DFT results

* TiSiO4 (F-43m, #216): PBEsol Poisson's ratio (Voigt–Reuss–Hill average) 0.398, polycrystalline longitudinal sound velocity 8.931 km/s, v_t (polycrystal) 3.683 km/s, Debye temperature from elastic wave velocities 452.6 K
* TiC (Fm-3m), on the lattice of TiN: PBEsol Poisson's ratio (Voigt–Reuss–Hill average) 0.235, polycrystalline longitudinal sound velocity 10.85 km/s, v_t (polycrystal) 6.384 km/s, Debye temperature from elastic wave velocities 1002 K; vs observed: unstrained TiC (Fm-3m): longitudinal speed of sound 10.12 km/s (ceramic, ultrasonic pulse-echo), transverse speed of sound 6.1 km/s (ceramic, 96% dense, pulse-echo ultrasonic), Debye temperature 940 K (from elastic constants); unstrained TiC (face centered cubic, Fm-3m): Poisson's ratio 0.19
* Ni4Al3In (Im-3m, #229): PBEsol Poisson's ratio (Voigt–Reuss–Hill average) 0.321, polycrystalline longitudinal sound velocity 5.971 km/s, v_t (polycrystal) 3.063 km/s, Debye temperature from elastic wave velocities 438.8 K
* GeSnO4 (F-43m): r2SCAN Poisson's ratio (Voigt–Reuss–Hill average) 0.405, polycrystalline longitudinal sound velocity 6.773 km/s, v_t (polycrystal) 2.707 km/s, Debye temperature from elastic wave velocities 313.5 K
* Cs2SeBr6 (Fm-3m): r2SCAN Poisson's ratio (Voigt–Reuss–Hill average) 0.257, polycrystalline longitudinal sound velocity 2.207 km/s, v_t (polycrystal) 1.263 km/s, Debye temperature from elastic wave velocities 126.8 K
* alpha-CsPbBr3: revPBE+D3(BJ) Poisson's ratio (Voigt–Reuss–Hill average) 0.294, polycrystalline longitudinal sound velocity 2.691 km/s, v_t (polycrystal) 1.455 km/s, Debye temperature from elastic wave velocities 138.6 K
* Mg3GaAs (Pm-3m): PBE Poisson's ratio (Voigt–Reuss–Hill average) 0.327, polycrystalline longitudinal sound velocity 4.260 km/s, v_t (polycrystal) 2.162 km/s, Debye temperature from elastic wave velocities 244.4 K
* Ti3NbN4 (Pm-3m): PBE Poisson's ratio (Voigt–Reuss–Hill average) 0.228, polycrystalline longitudinal sound velocity 9.382 km/s, v_t (polycrystal) 5.567 km/s, Debye temperature from elastic wave velocities 853.8 K
* Li3P (Fm-3m): PBEsol Poisson's ratio (Voigt–Reuss–Hill average) 0.171, polycrystalline longitudinal sound velocity 7.696 km/s, v_t (polycrystal) 4.848 km/s, Debye temperature from elastic wave velocities 674.5 K
* Ba2ZrPbO6 (Fm-3m, #225): PBE Poisson's ratio (Voigt–Reuss–Hill average) 0.255, polycrystalline longitudinal sound velocity 5.648 km/s, v_t (polycrystal) 3.239 km/s, Debye temperature from elastic wave velocities 427.3 K
* sulvanite-type Cu3NbS4: r2SCAN Poisson's ratio (Voigt–Reuss–Hill average) 0.243, polycrystalline longitudinal sound velocity 4.307 km/s, v_t (polycrystal) 2.508 km/s, Debye temperature from elastic wave velocities 302.1 K
* rock-salt BaSe: rSCAN Poisson's ratio (Voigt–Reuss–Hill average) 0.250, polycrystalline longitudinal sound velocity 3.779 km/s, v_t (polycrystal) 2.183 km/s, Debye temperature from elastic wave velocities 216.7 K
* α-Sn (Fd-3m), at 3 GPa: PBE Poisson's ratio (Voigt–Reuss–Hill average) 0.320, polycrystalline longitudinal sound velocity 3.669 km/s, v_t (polycrystal) 1.889 km/s, Debye temperature from elastic wave velocities 193.9 K; vs observed: Sn (I41/amd) at ambient pressure: longitudinal speed of sound 3.32 km/s (293 K, isotropic solid), transverse speed of sound 1.67 km/s (polycrystal, 295 K); Sn (gray, Fd-3m) at ambient pressure: Debye temperature 210 K (calorimetric, low-temperature limit); Sn (tetragonal, I41/amd) at ambient pressure: Poisson's ratio 0.33 (298 K)
* zinc-blende InP: PW91 Poisson's ratio (Voigt–Reuss–Hill average) 0.278, H_V (empirical estimate) 4.808 GPa, polycrystalline longitudinal sound velocity 4.734 km/s, v_t (polycrystal) 2.627 km/s, Debye temperature from elastic wave velocities 293.2 K; vs observed: Poisson's ratio 0.36, Knoop hardness 535 kgf/mm² (sphalerite, H15 load), longitudinal speed of sound 5.13 km/s (zincblende, 300 K), transverse speed of sound 3.1 km/s (zincblende, 300 K), Debye temperature 321 K (zincblende, 300 K)
* SnI4 (P-43m): r2SCAN+D3(BJ) Poisson's ratio (Voigt–Reuss–Hill average) 0.224
* B2 AlCo (Pm-3m): PBE Poisson's ratio (Voigt–Reuss–Hill average) 0.247, polycrystalline longitudinal sound velocity 7.281 km/s, v_t (polycrystal) 4.223 km/s, Debye temperature from elastic wave velocities 616.4 K; vs observed: Debye temperature 630 K (calorimetric, adiabatic low-temperature calorimetry)
* NaCl-type RbCl: PBE+D3(BJ) Poisson's ratio (Voigt–Reuss–Hill average) 0.287, polycrystalline longitudinal sound velocity 3.128 km/s, v_t (polycrystal) 1.709 km/s, Debye temperature from elastic wave velocities 172.3 K; vs observed: Poisson's ratio 0.298 (NaCl structure, polycrystal, 298 K, Voigt-Reuss-Hill average of single-crystal constants, from single-crystal elastic constants), longitudinal speed of sound 3.09 km/s (B1, polycrystal), transverse speed of sound 1.65 km/s (rock salt, 300 K, Hill average of single-crystal elastic constants, resonance), Debye temperature 168 K (NaCl type, calorimetric)
* cubic PbTiO3: PBEsol Poisson's ratio (Voigt–Reuss–Hill average) 0.278, polycrystalline longitudinal sound velocity 6.213 km/s, v_t (polycrystal) 3.444 km/s, Debye temperature from elastic wave velocities 498.1 K; vs observed: PbTiO3 (tetragonal perovskite, P4mm): Poisson's ratio 0.2; PbTiO3 (P4mm): Debye temperature 337 K (polycrystal, calorimetric, specific heat)
* Ba2PbTiO6 (Fm-3m, #225): r2SCAN+rVV10 Poisson's ratio (Voigt–Reuss–Hill average) 0.252, polycrystalline longitudinal sound velocity 6.133 km/s, v_t (polycrystal) 3.531 km/s, Debye temperature from elastic wave velocities 484.5 K
* Mg4SnN4 (P-43m, #215): PBE Poisson's ratio (Voigt–Reuss–Hill average) 0.261, polycrystalline longitudinal sound velocity 6.938 km/s, v_t (polycrystal) 3.948 km/s, Debye temperature from elastic wave velocities 544.7 K
* NaCl-type LaBi: PBE Poisson's ratio (Voigt–Reuss–Hill average) 0.267, polycrystalline longitudinal sound velocity 3.251 km/s, v_t (polycrystal) 1.832 km/s, Debye temperature from elastic wave velocities 182.4 K; vs observed: Debye temperature 179 K (NaCl type, calorimetric, extrapolated to 0 K)
* SrHfO3 (Pm-3m, #221), at the lattice parameters of SrTiO3: LDA Poisson's ratio (Voigt–Reuss–Hill average) 0.313, polycrystalline longitudinal sound velocity 7.877 km/s, v_t (polycrystal) 4.113 km/s, Debye temperature from elastic wave velocities 606.6 K; vs observed: unstrained SrHfO3 (orthorhombic perovskite, Pnma): longitudinal speed of sound 6118 m/s (ceramic, 298 K, 91% dense, ultrasonic pulse-echo), transverse speed of sound 3531 m/s, or 3.531 km/s (ceramic, 298 K, 91% dense, ultrasonic pulse-echo), Debye temperature 490 K (ceramic, from elastic constants, 91% dense, ultrasonic pulse-echo)
* Na3PS4 (I-43m, #217): LDA Poisson's ratio (Voigt–Reuss–Hill average) 0.302
* rock-salt MgTe: PBE (remark: doubtful) Poisson's ratio (Voigt–Reuss–Hill average) 0.229